First-principles data

We ran G0W0 with spin-orbit coupling on Al1 Ba4 O8 Sb1 [Cmmm] and found that its theoretical Eg is 5.08 eV.
When Ca1 O3 Zr1 [R-3] is calculated with DFT-HSE06, the theoretical Eg is 6.52 eV.
When ordered Hf0.5Ti0.5NCl [P2/c] is calculated with DD-r2SCANH with spin-orbit coupling, the theoretical Eg is 2.65 eV.
When Ag1 Hg1 I1 S1 [P2/m] is calculated with DFT-HSE06, the theoretical smallest direct gap is 2.29 eV.
When ordered K0.5Na0.5Cu2Te2 [P6_3/mmc] is calculated with DFT-r2SCAN, the magnetic moment per atom is 0.00 μ_B/atom.
When CsKBe2O3 [Cm] is calculated with r2SCAN+rVV10, the mass per unit volume is 3.46 g cm⁻³ and the atomization energy per atom is 4.87 eV per atom.
We ran DFT-PBE on F6 Ni1 Ru1 [R-3] and found that its mass per unit volume is 4.39 g cm⁻³, its decomposition energy (negative if stable) is -31 meV/atom and its atomization energy per atom is 4.03 eV per atom.
When Ag1 P1 S4 Zn1 [I-4] is calculated with DFT-PBE, the average volume per atom is 21.3 Å³/atom. In experiments on Ag1 P1 S4 Zn1 (Pna21), the volume is 20.59 Å³/atom (diffraction).
When Cu1 Ga1 S4 Zn2 [I-4] is calculated with DFT-r2SCAN, the elastic shear modulus is 37 GPa and the Young's modulus of elasticity is 97 GPa.
We ran DFT-r2SCAN on Ca1 Cr2 O5 Sr2 [Immm] and found that its average volume per atom is 13.7 Å³/atom.
We ran DFT-HSE06 on Bi1 F7 Lu2 O1 [P1] and found that its theoretical smallest direct gap is 6.44 eV, its mass per unit volume is 7.97 g cm⁻³ and its decomposition energy (negative if stable) is 50 meV/atom.
When Co5 Na2 O10 [P-1] is calculated with r2SCAN+U, the E_form is -1.25 eV per atom.
We ran r2SCAN+rVV10 on As3 K2 Sb1 Te2 [P-1] and found that its mass per unit volume is 4.33 g cm⁻³ and its atomization energy per atom is 2.87 eV per atom.
When Ir1 La2 Li1 O6 [P2_1/c] is calculated with DFT-PBE, the average volume per atom is 12.7 Å³/atom. Measurements on it find a volume of 12.29 Å³/atom (diffraction).
We ran DFT-HSE06 on Al1 C2 Li1 O6 [C2/c] and found that its theoretical Eg is 6.95 eV.
We ran r2SCAN+rVV10 on Bi1 Lu1 Se3 [P2_1/m] and found that its average volume per atom is 28.9 Å³/atom.
When Cr1 Mn3 O6 [Ia-3] is calculated with r2SCAN+U, the theoretical smallest direct gap is 0.81 eV.
When MnP-type RhSi (non-spin-polarized) is calculated with DFT-r2SCAN, the average volume per atom is 13.7 Å³/atom. Measurements on RhSi (P21/c) find a volume of 13.04 Å³/atom (diffraction).
When Ba1 Ge1 Pt1 [I4_1md] is calculated with DFT-PBE, the average volume per atom is 26.5 Å³/atom. Measurements on Ba1 Ge1 Pt1 (P213) find a volume of 25.59 Å³/atom (diffraction).
We ran DFT-PBE on NaAlSn2 [I-42d] and found that its mass per unit volume is 4.21 g cm⁻³, its decomposition energy (negative if stable) is 11 meV/atom and its atomization energy per atom is 2.82 eV per atom.
We ran DFT-PBE on B2 Cd1 S4 [I-4] and found that its mass per unit volume is 3.58 g cm⁻³ and its atomization energy per atom is 4.07 eV per atom.
We ran DFT-PBEsol on C2 Cs1 N3 [P1] and found that its average volume per atom is 17.8 Å³/atom.
When Ag3 Cu1 O4 V1 [P-1] is calculated with r2SCAN+rVV10, the mass per unit volume is 6.57 g cm⁻³ and the atomization energy per atom is 4.43 eV per atom.
When Co4 Fe5 Ge3 O16 [Cm] is calculated with r2SCAN+U (remark: the magnetic order is undecided), the energy gain of the FM state over the most stable alternative spin configuration is -28 meV per magnetic atom.